Computed values

LiAu₄ (space group Immm) by DFT (PBEsol) => calculated E_g 0.00 eV
Y2NiZnO6 (space group C2/m) by HSE06 hybrid DFT => effective mass of electrons 1.66 m_e
Mg₄IrPtAl₂ (space group P6̄m2), at 2 GPa by r2SCAN meta-GGA => volume change -1.947 %
Ga₂Al₃PAs₄ (space group Imm2), on the lattice of In2Al3PAs4 by DFT (PBEsol) => hole effective mass (harmonic mean over directions) 0.144 m_e
SbGaCl₆ (space group C2) by HSE06+D3 => cell volume per atom 27.5 A^3/atom; vs expt.: SbGaCl6 (P21/c): volume = 29.48 Å³/atom (diffraction)
MoW₃S₈ (space group Imm2), -1.5% uniaxial strain along [100] by PET-OMat-S+D3(BJ) (machine-learned potential) => E(ε) − E(0) 2.747 meV per atom, applied uniaxial stress (σ > 0 for tension) -3.391 GPa
SrCd₂Sb₂ (space group P3̄m1) by DFT (PBEsol) => cell volume per atom 29.7 A^3/atom; vs expt.: volume = 30.04 Å³/atom (diffraction)
Cu2AuSn4 (space group R-3m), at 2.5 GPa by r2SCAN meta-GGA => density of states within about 0.2 eV of the Fermi energy 0.358 states/eV per atom
CoPt3 (space group Pm-3m), -1% biaxial strain in the (110) plane by vdW-DF-cx => calculated E_g 0.00 eV
CuZnGa₂ (space group Cmcm) by HSE06 hybrid DFT => softest optical mode frequency at q = 0 (negative if unstable) 57.97 cm-1
TaCo5 (space group Cmmm), spins ferromagnetic by r2SCAN meta-GGA => total magnetic moment per atom 1.05 μB/atom
Pt9LiAg2 (space group P-3m1), +1.6% biaxial strain in the (0001) plane, other dimensions held by DFT (PBEsol) => density of states within about 0.4 eV of the Fermi energy 0.827 states/eV per atom, E(ε) − E(0) 11.43 meV per atom, average in-plane normal stress (+ tensile, − compressive) 7.602 GPa
BaRu2SiP (space group I4mm) by DFT (PBEsol) => density of states within about 0.2 eV of the Fermi energy 0.401 states/eV per atom, Hill shear modulus 58.45 GPa, Hill-averaged Young's modulus 141.7 GPa, C11 204.5 GPa, C12 89.17 GPa, C13 47.27 GPa
A15 V3Sn (space group Pm-3n), -1.5% biaxial strain in the (111) plane by r²SCAN+SOC => E(ε) − E(0) 2.379 meV per atom, average in-plane normal stress (+ tensile, − compressive) -1.630 GPa
ZnTlN₃O₆ (space group R3), on the lattice of CdTlN3O6 by HSE06 hybrid DFT (remark: doubtful) => effective mass of electrons 3.30 m_e
C4H10N4O2 (space group P-1), at 4 GPa by r²SCAN+D3(BJ) (remark: doubtful: the cell isn't fully relaxed) => hole effective mass (harmonic mean over directions) 5.822 m_e